How well do first-principles methods describe C6H5F3N2OS (Pnma)?

Volume. Experiment gives 11.46 Å³/atom (diffraction). Calculations give 10.56 Å³/atom with r2SCAN+rVV10.